* dimorphite (As<sub>4</sub>S<sub>3</sub>): AM05 (remark: it relaxed far from the starting structure) calculated minimum direct band gap 2.78 eV
* defect chalcopyrite In<sub>2</sub>HgSe<sub>4</sub>: rev-vdW-DF2 lattice parameter a 5.901 angstrom, unit cell dimension c 11.659 angstrom; vs experiment: a = 5.75, c = 11.7 Å (defect chalcopyrite, 298 K)
* chalcopyrite AlAgSe<sub>2</sub>: BEEF-vdW ΔH<sub>f</sub> -0.62 eV/atom
* cubic Lu<sub>2</sub>O<sub>3</sub>: rev-vdW-DF2 K<sub>0</sub> 162 GPa; vs experiment: bulk modulus 144 GPa (powder, equation of state)
* orthorhombic InGdBa<sub>2</sub>Te<sub>5</sub> [Cmc2<sub>1</sub>]: BEEF-vdW ΔH<sub>f</sub> -1.35 eV/atom
* hübnerite (MnWO4), r2SCAN+U relaxed structure: LAK calculated minimum direct band gap 2.28 eV
* Eu2ZnGe2OS6 [P-421m]: revPBE lattice parameter a 9.553 angstrom, unit cell dimension c 6.262 angstrom; vs experiment: a = 9.397, c = 6.159 Å (powder XRD)
* calcite-type MgCO<sub>3</sub>: PBE+D3, Reuss's bound, as under hydrostatic pressure K<sub>0</sub> 104 GPa; vs experiment: bulk modulus 111 GPa (magnesite, single crystal, K0' = 4, high-pressure X-ray diffraction)